Simulation summary

r²SCAN+rVV10 predicts that rhombohedral Hg<sub>2</sub>TeSe (#160) has a bulk modulus of 47 GPa. As measured, InSe (phase not stated) has a bulk modulus of 24 GPa. r²SCAN+rVV10 gives trigonal indium monoselenide (#164) a bulk modulus of 28 GPa. DFT (PBEsol) gives orthorhombic Mg<sub>3</sub>PdCu (#63) a bulk modulus of 67 GPa. r2SCAN meta-GGA gives tetragonal Ni<sub>2</sub>PtGa (#123) a bulk modulus of 212 GPa. Measurements on Sr2IrO4 (I41/acd) find a bulk modulus of 162 GPa (20 K, synchrotron powder XRD in a diamond anvil cell with helium). r2SCAN meta-GGA gives Ruddlesden-Popper distrontium iridium tetroxide a bulk modulus of 142 GPa. r2SCAN meta-GGA gives KPdSn2 (Cmcm) a bulk modulus of 31 GPa. r2SCAN meta-GGA gives tetragonal CsRh<sub>2</sub>As<sub>2</sub> (#139) a bulk modulus of 52 GPa. r2SCAN meta-GGA predicts that CuZn3InS5 (P1) has a bulk modulus of 76 GPa. r2SCAN meta-GGA predicts that tetragonal Cd<sub>5</sub>TeS<sub>4</sub> (#82) has a bulk modulus of 55 GPa. DFT (PBEsol) gives Ti8C2N3 (C2/m) a bulk modulus of 194 GPa. r²SCAN+rVV10 predicts that tetragonal MnCd<sub>4</sub>In<sub>8</sub>Sn<sub>3</sub>As<sub>16</sub> (#119) has a bulk modulus of 58 GPa. Experimentally, VN (Fm-3m) has a bulk modulus of 267.7 GPa (film, from elastic constants measured by line-focus acoustic microscopy). r2SCAN meta-GGA gives WC-type vanadium nitride (#187) a bulk modulus of 358 GPa.